Calculated properties

When Ba1 Ni1 P2 V1 (I-4m2, tetragonal) (biaxial ε∥ = -0.8%, (110) plane) is calculated with HSE06, the density of states within about 0.2 eV of the Fermi level is 0.149 states/eV per atom, the spin polarisation near the Fermi level is 71.42 % and the largest spin moment on one atom is 1.604 μB.
When Ga1 H2 K1 (Cmcm, orthorhombic) is calculated with GGA-PBEsol, the energy of formation is -0.25 eV per atom.
When Al1 Hf1 Nb2 (P4/mmm, tetragonal) is calculated with HSE06, the computed band gap is 0.00 eV.
When In1 La2 O6 Sc1 (R-3, rhombohedral) is calculated with CAM-B3LYP, the volume is 13.7 Å³ per atom.
When Ni1 Pt1 V10 (P-1, triclinic) is calculated with r²SCAN, the volume is 13.1 Å³ per atom.
When O8 S1 Se1 Te2 (Cm, monoclinic) (biaxial ε∥ = +3%, (010) plane) is calculated with GGA-PBEsol, the lowest optical phonon at the zone centre (negative if imaginary) is -54.73 cm⁻¹, the mean electronic relative permittivity is 4.540 and the long-wavelength refractive index (mean over directions) is 2.131.
When Au1 Ga1 Sn1 (F-43m, cubic) is calculated with SevenNet-l3i5 (machine-learned potential), the longitudinal speed of sound in a polycrystal is 2.797 km/s, the transverse speed of sound in a polycrystal is 0.783 km/s and the elastic Debye temperature is 93.30 K.
When Bi1 Ca1 O6 P1 (P312, trigonal) is calculated with DD-RSH-CAM, the computed smallest direct gap is 4.644 eV.
We ran GGA-PBEsol on zinc-blende CdS (F-43m) (+1% biaxial strain in the (110) plane, other dimensions held) and found that its energy relative to the unstrained cell is 1.634 meV/atom and its mean in-plane stress, positive in tension is 1.332 GPa.
When F3 P1 (Ama2, orthorhombic) is calculated with r²SCAN+D3(BJ), the lowest optical phonon at the zone centre (negative if imaginary) is 28.28 cm⁻¹.
We ran rVV10 on ordered Ti0.25Zr0.75S0.25Se1.75 (P3m1, trigonal) ((0001)-plane biaxial strain: +1%, cell clamped out of plane) (remark: doubtful: the gap is so narrow that the bands may be crossed or inverted) and found that its computed smallest direct gap is 0.214 eV.
We ran r²SCAN on As1 Bi1 La3 Sb1 (C2/c, monoclinic) (at p = 2 GPa) and found that its lowest optical phonon at the zone centre (negative if imaginary) is 66.26 cm⁻¹.
We ran HSE06 on Si1 W1 (P213, cubic) and found that its computed band gap is 0.00 eV.
We ran LDA on B1 P1 (P-6m2, hexagonal) (-3% uniaxial deformation along [1-100]) and found that its energy relative to the unstrained cell is 17.24 meV/atom and its uniaxial stress, positive in tension is -11.94 GPa.
When Ga3B2P5 (R3m) is calculated with r²SCAN (remark: without LO-TO splitting), the top optical phonon is 759 cm⁻¹.
When FeIr3Al2 (P-3m1) is calculated with HISS, the density of states within about 0.4 eV of the Fermi level is 0.142 states/eV per atom, the spin polarisation near the Fermi level is -16.56 % and the largest spin moment on one atom is 3.667 μB.
When beta-HgS (F-43m) is calculated with LDA+SOC, the volume is 24.3 Å³ per atom. When it is measured, the volume is 25.05 Å³/atom (diffraction).
We ran GGA-PBEsol on Lu1 N2 Nb1 (P63/mmc, hexagonal) and found that its elastic constant C44 is 195.9 GPa, its Poisson's ratio (Hill average) is 0.213, its longitudinal speed of sound in a polycrystal is 6.928 km/s, its transverse speed of sound in a polycrystal is 4.184 km/s and its elastic Debye temperature is 611.8 K.
We ran r²SCAN on Al1 As4 N1 Sb4 (I-4, tetragonal) and found that its volume is 24.9 Å³ per atom.
When Al1 As1 Cd1 S1 (R3m, rhombohedral) is calculated with GGA-PBEsol, the mean electron mass is 0.12 electron masses.
We ran HSE06 on Cu4 Pd1 Y1 (R3m, rhombohedral) (constrained to the YPdAu4 lattice) and found that its lowest optical phonon at the zone centre (negative if imaginary) is -27.05 cm⁻¹.
We ran PBEsol+D3(BJ) on full-Heusler Ba2AuSb and found that its lowest optical phonon at the zone centre (negative if imaginary) is 48.62 cm⁻¹.
We ran r²SCAN on Pt2 Te1 (P63/mmc, hexagonal) and found that its lattice constant a is 3.909 Å, its lattice constant c is 8.869 Å, its density is 14.65 g/cm³, its mean distance to the nearest neighbour is 2.693 Å, its shortest distance from Pt to its first shell of neighbours is 2.693 Å and its longest distance from Pt to its first shell of neighbours is 2.939 Å.
We ran GGA-PBEsol on Mn1 S1 (I-4m2, tetragonal) and found that its volume is 19.2 Å³ per atom. Experimentally, Mn1 S1 (F-43m) has a volume of 21.95 Å³/atom (diffraction).
When ordered Al1.5In0.5S3 (R3, rhombohedral) is calculated with r²SCAN+rVV10+SOC, the energy of formation is -1.17 eV per atom.
When N2 O1 Zr2 (I4/mmm, tetragonal) (biaxial ε∥ = +1.6%, (001) plane) is calculated with HSE06, the computed smallest direct gap is 2.856 eV.
We ran HISS+SOC on Ag1 Li1 Rh4 (Pmmm, orthorhombic) (shear strain of +2.4% between the [010] and [001] directions) and found that its computed band gap is 0.00 eV.
When Cu2ZnIn2Se2S3 (Cm) is calculated with r²SCAN (remark: doubtful: the gap is so narrow that the bands may be inverted), the hole mass (harmonic mean over directions) is 0.233 m_e.
We ran r²SCAN on Ba2 Mn1 O2 P2 Zn2 (I4/mmm, tetragonal) and found that its density is 5.538 g/cm³, its mean distance to the nearest neighbour is 2.413 Å, its lattice constant a is 4.164 Å and its mean distance from the P site to its 4 nearest neighbours is 2.492 Å.
We ran r²SCANh+SOC on ordered SnW0.5Mo0.5S4 (P3m1, trigonal) and found that its computed band gap is 0.32 eV.
We ran GGA-PBEsol on Pb4 S1 Sn1 Te4 (R-3m, rhombohedral) and found that its computed smallest direct gap is 0.353 eV.
When Ga2 O3 (R3m, rhombohedral) is calculated with r²SCAN+D3(BJ)-ATM, the computed smallest direct gap is 2.747 eV. Experiment gives Ga2 O3 (β, C2/m) a smallest direct gap of 4.9 eV (ARPES).